Calculated properties

tetragonal CuKO (space group I4/mmm), +3% equibiaxial strain in (001) by SOGGA -> mean atomic volume 20.1 Å³/atom [expt.: unstrained CuKO (I4/mmm): volume = 19.82 Å³/atom (diffraction)]
monoclinic COTi$_{4}$ (space group P2/m), with the lattice vectors of Zr$_{4}$CO by r²SCAN (remark: without LO-TO splitting) -> highest Γ-point phonon frequency 560 1/cm